DFT results

formula & space group & theory & remark & result & measured \\
\hline
AgTbTe2 & #113 & r2SCAN+rVV10 & - & effective hole mass parallel to the ab plane 0.51 m_0; c-axis hole mass mh,c 0.36 m_0 & - \\
Cs2NpBr4Cl2 & C2/m & r2SCAN+U & - & magnitude of the Br quadrupole coupling constant 83.0 MHz; highest NQR transition frequency for Br 42.1 MHz; electric field gradient (EFG) Vzz at chlorine nuclei 4.67 ×10²¹ V/m²; Cl quadrupolar asymmetry parameter ηQ 0.32; magnitude of the Cl quadrupole coupling constant 9.22 MHz; highest NQR transition frequency for Cl 4.69 MHz & - \\
GaPd5Mn & #123 & r2SCAN & - & ρλ product along the least favorable axis 19.2 ×10⁻¹⁶ Ω m² & - \\
cesium chromate (Cs2CrO4) & #62 & r2SCAN & - & volume 21 Å³ per atom & volume = 20.71 Å³/atom (diffraction) \\
Mg5Ca & #191 & r2SCAN & - & interband part of Im ε(ω) at a photon energy of 0.5 eV 51; interband part of Im ε(ω) at a photon energy of 0.75 eV 37; interband part of Im ε(ω) at a photon energy of 1 eV 50; interband part of Im ε(ω) at a photon energy of 1.25 eV 32; interband part of Im ε(ω) at a photon energy of 1.5 eV 28; interband part of Im ε(ω) at a photon energy of 2 eV 14 & - \\
CoNiF4 & #65 & r2SCAN+U & - & magnetic moment at the Ni site -1.75 Bohr magnetons; magnetic moment at the Co site 2.64 Bohr magnetons & - \\
LiCaPuO5 & C2/c & r2SCAN+U & - & magnitude of the Pu spin magnetic moment with spin-orbit coupling 1.02 Bohr magnetons & - \\
PtCa2Si2 & #12 & r2SCAN & - & interband part of Im ε(ω) at a photon energy of 3 eV 9.0; interband part of Im ε(ω) at a photon energy of 5 eV 6.4 & - \\
CoBaSi2 & #166 & r2SCAN & - & reflectivity for light of wavelength 450 nm 32 %; reflectivity for light of wavelength 550 nm 37 %; reflectivity for light of wavelength 633 nm 41 %; reflectivity for light of wavelength 650 nm 43 % & - \\
UThO4 & #166 & r2SCAN+U & - & effective hole mass parallel to the ab plane 3.9 m_0 & - \\
VMg2O3 & #164 & r2SCAN+U & - & band-gap shift per unit pressure 36.8 meV/GPa; calculated volume deformation potential of the band gap aV -6.32 eV; calculated rate of change of the minimum vertical gap with the natural logarithm of volume -6.80 eV; volume dependence of the magnetic moment, ∂ln m/∂ln V 0.30; inverse volume compressibility 172 GPa & - \\
GdKFr2Cl6 & #225 & r2SCAN+rVV10 & - & electric field gradient (EFG) Vzz at francium nuclei 0.00 ×10²¹ V/m²; electric field gradient (EFG) Vzz at potassium nuclei 0.00 ×10²¹ V/m²; electric field gradient (EFG) Vzz at gadolinium nuclei 0.00 ×10²¹ V/m²; electric field gradient (EFG) Vzz at chlorine nuclei 1.81 ×10²¹ V/m²; Cl quadrupolar asymmetry parameter ηQ 0.00; magnitude of the Cl quadrupole coupling constant 3.57 MHz & - \\
AlAg2TlSe4 & #82 & r2SCAN+rVV10 & - & formation energy -0.5 eV per atom & - \\
ZnIrB & #11 & r2SCAN & - & volume-normalized absorption cross section of a small nanosphere in water (400–700 nm) 12 μm²/μm³; volume-normalized absorption cross section of a small nanosphere in water (700–1350 nm) 4.9 μm²/μm³ & - \\
K4Np3PuSe8 & R-3m & r2SCAN+rVV10 & - & volume 30 Å³ per atom & - \\
Bi4PtRh2 & #43 & r2SCAN & - & ρλ product along the least favorable axis 26.3 ×10⁻¹⁶ Ω m² & - \\
CsCoScSe3 & Cmcm & r2SCAN+rVV10 & - & average atomic basin volume of cesium from Bader analysis 36.1 Å3; average atomic basin volume of cobalt from Bader analysis 13.4 Å3; average atomic basin volume of scandium from Bader analysis 10.7 Å3; average atomic basin volume of selenium from Bader analysis 33.9 Å3 & - \\
Nb5Ti & #65 & r2SCAN & - & interband part of Im ε(ω) at a photon energy of 3 eV 17; interband part of Im ε(ω) at a photon energy of 5 eV 16 & - \\
Nb2TiB6 & #191 & r2SCAN & - & average atomic basin volume of titanium from Bader analysis 8.4 Å3; average atomic basin volume of niobium from Bader analysis 11.3 Å3; average atomic basin volume of boron from Bader analysis 8.3 Å3 & - \\
ScNiIr & Imma & r2SCAN & - & stiffness coefficient c44 96.7 GPa; stiffness coefficient c55 100 GPa; stiffness coefficient c66 59.9 GPa & - \\
ordered Mg3In0.75Ga0.25 & #123 & r2SCAN & metallic, and in good metals electrons carry most of the heat & K/G 1.99; compressional wave velocity 4.73 km/s; speed of sound (transverse waves) 2.60 km/s; average sound speed v_avg 2.89 km/s; ΘD 309 K; glass limit of κ_lat 0.71 W/m·K & - \\
TiMnLaCaO6 & #7 & r2SCAN+U & - & first-neighbor distance r(Mn–O) 1.89 Å; first-neighbor distance r(Ti–O) 1.94 Å; first-neighbor distance r(Ca–O) 2.38 Å; first-neighbor distance r(La–O) 2.40 Å & - \\
KCoSnO4 & P2/m & r2SCAN+U & - & electron effective mass m* 1.70 m_0 & - \\
Mn2VTa & #51 & r2SCAN & - & calculated Eg (with SOC) 0.00 eV & - \\
Mg7Eu6H26 & #12 & r2SCAN & - & m*h,b 7.3 m_0; effective mass of holes at 17° to the a-axis 32 m_0 & - \\
UPd2Ge2 & I4/mmm & r2SCAN & - & maximum spin moment within an atomic sphere 2.56 Bohr magnetons & ordered moment = 1.97 μB (powder, for U, 4.2 K, neutron diffraction) \\
Ga2Fe2CaC & #123 & r2SCAN & - & N(EF) 0.28 per eV per atom & - \\
Co2Ba4Se4I5 & #87 & r2SCAN+rVV10 & - & formation energy -1.6 eV per atom & - \\
Zn5Pd6Mg & #65 & r2SCAN & - & mean imaginary part of the interband dielectric function from 800 to 2500 nm 15 & - \\
Na3TmI6 & C2 & HSE06 & 4f levels left out & calculated energy band gap 4.4 eV & - \\
VFeZnO4 & #12 & r2SCAN+U & - & magnetic moment 0.4 μ_B/atom & - \\
C6H3FeN2O5 & #15 & r2SCAN+rVV10 & - & E_above_hull 195 meV/atom; E_coh 5.44 eV per atom; ρ 2.33 g/cm3 & - \\